{"compound": "SiSn", "space_group": "P3m1, trigonal", "system": "neutral Si antisite on the Sn site (next to 4 Sn), 24-atom supercell", "method": "LDA", "avg. 1NN radial relaxation around the defect (+ outward, − inward) [Å]": -0.156, "maximum host-atom displacement Δr_max [Å]": 0.213}
{"compound": "Hf₄S₇O", "space_group": "P1, triclinic", "method": "SevenNet-l3i5 (machine-learned potential)", "bulk modulus [GPa]": 84}
{"compound": "AlN", "system": "+2.4% biaxial strain in the (0001) plane", "lab value": "unstrained AlN (wurtzite, P63mc): band gap 6.28 eV (300 K)", "method": "HSEsol", "calculated largest gap near E_F [eV]": 4.978, "calculated gap between the highest occupied and lowest unoccupied levels [eV]": 4.978}
{"compound": "L12 CuPt3", "space_group": "Pm-3m", "method": "EAM (force field)", "bulk modulus [GPa]": 263}
{"compound": "Sn₂GeSi(11-20)", "space_group": "R3m, rhombohedral", "system": "H-terminated 6.4 Å slab", "method": "PET-OMat-S (machine-learned potential)", "surface energy referenced to the bulk and molecular H₂ [J/m2]": 0.271}
{"compound": "Zn₂HgMgO₄(11-20)", "space_group": "P3m1, trigonal", "system": "t_film = 6.7 Å", "method": "PBE", "E_surf [J/m2]": 0.65}
{"compound": "TiVO4", "space_group": "I-4m2", "method": "PBEsol", "lattice constant a [Å]": 3.744, "unit-cell parameter c [Å]": 9.375, "density ρ [g/cc]": 4.114, "average nearest-neighbor distance ⟨d_NN⟩ [Å]": 1.910, "average bond length from Ti to its 6 closest atoms [Å]": 1.947}
{"compound": "AlGa₂InO₆", "space_group": "R3, rhombohedral", "system": "neutral Ga monovacancy (site 1 of 2), 40-atom simulation cell, with respect to the elemental phases", "method": "PBEsol", "E_f [eV]": 9.12}
{"compound": "Mn₂FeCuO₆", "space_group": "R3, rhombohedral", "method": "PBEsol", "maximum spin magnetic moment on a single atom [μ_B]": 3.333}
{"compound": "Ni3Al4", "space_group": "C2/m", "system": "(001) surface, 9.0 Å film", "method": "RPBE", "work function φ [eV]": 4.07}
{"compound": "AuLa", "space_group": "Cmcm, orthorhombic", "system": "Y substitutional on La, sublattice concentration 1/12", "method": "PET-OMat-S (machine-learned potential)", "energy of substitution [eV]": -0.04}
{"compound": "VTa₂", "space_group": "I4/mmm, tetragonal", "system": "neutral vanadium monovacancy, 27-atom supercell", "method": "PBEsol", "avg. 1NN radial relaxation around the defect (+ outward, − inward) [Å]": -0.085, "maximum host-atom displacement Δr_max [Å]": 0.086}
{"compound": "MnCoNi2", "space_group": "Pmmm", "system": "(110) surface, 6.1 Å film", "method": "PET-OMat-S (machine-learned potential)", "remark": "not the ground state", "E_surf [J/m2]": 1.97}
{"compound": "zinc-blende MgSe", "space_group": "F-43m, cubic", "system": "I substitutional on Se, sublattice concentration 1/16", "method": "PBEsol", "lattice constant a [Å]": 5.994, "mean dopant–neighbour distance over the 4 closest atoms [Å]": 2.982, "relative variation of the volume per atom [%]": 2.954}
{"compound": "ZrGa2-type Al₂Ti(100)", "system": "t_film = 3.9 Å", "method": "RPBE", "calculated electronic band gap [eV]": 0.00}
{"compound": "zinc-blende AlP(110)", "system": "t_film = 9.7 Å", "lab value": "bulk AlP (F-43m): band gap 2.5 eV", "method": "PBE", "calculated electronic band gap [eV]": 1.05}